Benchmark for Tl2CrO4 (C2/m)

Volume
- calculated, r²SCAN: 17.82 Å³/atom
- experiment: 17.84 Å³/atom (292 K, diffraction)